Calculated properties

With PET-OMat-S (machine-learned potential), we obtain for Sr2ZrSnO6 (I4/m) (at 2.5 GPa) a volume per atom of 13.7 Å³/atom.
With CHGNet 0.3.0 (machine-learned potential), we obtain for SrCaO2 (strontium calcium oxide) (R-3m) (at 2 GPa) a volume per atom of 15.5 Å³/atom.
Calculations on C2Hf4N3Ti (R3m) ([0001] axis strained uniaxially by +1.5%) with r2SCAN meta-GGA yield a volume per atom of 11.7 Å³/atom.
Calculations on PbRu3O8 (Cmmm) (-1% biaxial strain in the (001) plane) with GFN1-xTB (tight binding) yield a volume per atom of 11.4 Å³/atom.
Calculations on MgVPCl (P4/mmm) (-2.25% biaxial strain in the (001) plane) with DFT (PBE) yield a volume per atom of 17.1 Å³/atom.
With PET-OMat-S (machine-learned potential), we obtain for 3C-SiC (F-43m) a volume per atom of 10.5 Å³/atom. In experiments on SiC (F-43m), the volume is 10.35 Å³/atom (diffraction).
With SevenNet-0 (machine-learned potential), we obtain for Al2Se3 (dialuminum triselenide) (R3) (+1.5% (0001) biaxial strain) a volume per atom of 26.1 Å³/atom. When unstrained Al2Se3 (Cc) is measured, the volume is 24.63 Å³/atom (diffraction).
With EAM (force field), we obtain for the Fe-Pt-Co compound Fe2PtCo (Cmmm) a volume per atom of 11.9 Å³/atom.
Calculations on PtCu5Al2 (R-3m) with r2SCAN meta-GGA yield a volume per atom of 12.6 Å³/atom.
Calculations on A-type Y2O3 (P-3m1) with DFT (PBE) yield a volume per atom of 13.8 Å³/atom. Experiment gives Y2O3 (Ia-3) a volume of 14.90 Å³/atom (295 K, diffraction).
Calculations on Al8As4NP3 (R3m) with DFT (PBEsol) yield a volume per atom of 20.0 Å³/atom.
Calculations on the Ti-Co-Al compound TiCo2Al (P4/mmm) with DFT-LDA yield a volume per atom of 11.6 Å³/atom.
Calculations on Nb2O5 (diniobium pentoxide) (I4/mmm) (at 7.5 GPa) with PET-OMat-S (machine-learned potential) yield a volume per atom of 18.6 Å³/atom. In the lab, Nb2O5 (C2/c) at ambient pressure shows a volume of 11.91 Å³/atom (diffraction).
Calculations on the Ni-Ag compound NiAg (Cmmm) with DFT (PBE) yield a volume per atom of 14.6 Å³/atom.
With EAM (force field), we obtain for Al2Cu (P-3m1) (+1.5% biaxial strain in the (11-20) plane) (remark: doubtful: it relaxed to a cell whose proportions differ from the given one's by over 8%) a volume per atom of 15.4 Å³/atom. Measurements on unstrained Al2Cu (I4/mcm) find a volume of 14.96 Å³/atom (diffraction).
With DFT (PBEsol), we obtain for PtTe (P63/mmc) (at 1 GPa) a volume per atom of 21.2 Å³/atom. Experimentally, PtTe (P63/mmc) at ambient pressure has a volume of 19.93 Å³/atom (diffraction).
With r2SCAN meta-GGA, we obtain for O5PTa (C2/c) (-2.4% (100) biaxial strain) a volume per atom of 12.1 Å³/atom. Measurements on unstrained O5PTa (P21/c) find a volume of 14.08 Å³/atom (diffraction).
With r²SCAN+rVV10, we obtain for SnS (stannous sulfide) (P63mc) (remark: doubtful: it relaxed to a cell whose proportions differ from the given one's by over 8%) a volume per atom of 27.1 Å³/atom. In the lab, SnS (Pnma) shows a volume of 24.19 Å³/atom (diffraction).
With DFT (PBEsol), we obtain for the Nb-Zn compound Nb3Zn (Pmm2) a volume per atom of 16.8 Å³/atom.
With PET-OMat-S (machine-learned potential), we obtain for the Li-Sc-Ta compound LiScTa (P63/mmc) a volume per atom of 18.5 Å³/atom.
Calculations on Ca2Ti2MnO8 (C2/m) with DFT (PBEsol) yield a volume per atom of 11.8 Å³/atom.
With PET-OMat-S+D3(BJ) (machine-learned potential), we obtain for 2H-tungsten(IV) selenide (P63/mmc) (-1.2% (0001) biaxial strain) a volume per atom of 19.7 Å³/atom. Experimentally, unstrained WSe2 (P63/mmc) has a volume of 20.26 Å³/atom (diffraction).
With r2SCAN meta-GGA, we obtain for CGe7 (P3m1) (-1.6% (0001) biaxial strain) a volume per atom of 19.6 Å³/atom.
Calculations on Ag2InTaO5 (P4mm) with DFT (PBE) yield a volume per atom of 15.0 Å³/atom.